Within r2SCAN+SOC, Au2SnInSb [P3m1] is found to have a density of states within about 0.2 eV of the Fermi level of 0.430 states/eV per atom.
LaScSb [I4/mmm] was studied in r2SCAN, where its formation energy equals -1.02 eV per atom.
AuIn3P2Se2 [P-4m2] (on the lattice of AgIn3P2Se2) was studied in r2SCAN, where its theoretical band gap equals 0.00 eV.
Hf3C2N [P-3m1] was studied in r2SCAN-L, where its density of states within about 0.2 eV of the Fermi level equals 0.155 states/eV per atom.
Within HSE06, PtRu [R-3m] is found to have a density of states within about 0.2 eV of the Fermi level of 0.948 states/eV per atom and a mean Fermi velocity of 5.874 10⁵ m/s.
In the lab, CuAlO2 (R-3m) shows a volume of 10.04 Å³/atom (diffraction). delafossite CuAlO2 [R-3m] was studied in MACE-MPA-0 (machine-learned potential), where its volume equals 10.3 Å³ per atom.
Within PBEsol, Cd2Mg3ZnS2Se4 [P1] is found to have a hole mass (harmonic mean over directions) of 0.431 m_e, a shear modulus (Hill average) of 17.57 GPa, a Young's modulus (Hill average) of 47.61 GPa, a highest zone-centre vibration of the computed cell of 347.4 cm⁻¹, an energy of mixing from CdZn2SSe2 and CdMg2SSe2 in the Imm2 structure of 4.373 meV/atom and a Poisson's ratio (Hill average) of 0.354.
ordered Mg0.25Hg0.75Se0.75Te0.25 [P3m1] was studied in PBEsol (remark: without LO-TO splitting), where its highest zone-center phonon equals 268 cm⁻¹.
TaW3 [P4/mmm] was studied in HISS, where its volume equals 16.2 Å³ per atom.
ordered In0.5Ga0.25Al0.25Sb [Pm] was studied in LDA, where its theoretical band gap equals 0.00 eV.
Within PBEsol, Tl3TaTe4 [I-43m] is found to have a lowest optical phonon at the zone centre (negative if imaginary) of 21.88 cm⁻¹ and a birefringence (extraordinary less ordinary index) of 0.000.
Within r2SCAN, BaCa2SeO6 [R-3] (remark: without LO-TO splitting) is found to have a highest zone-center phonon of 689 cm⁻¹.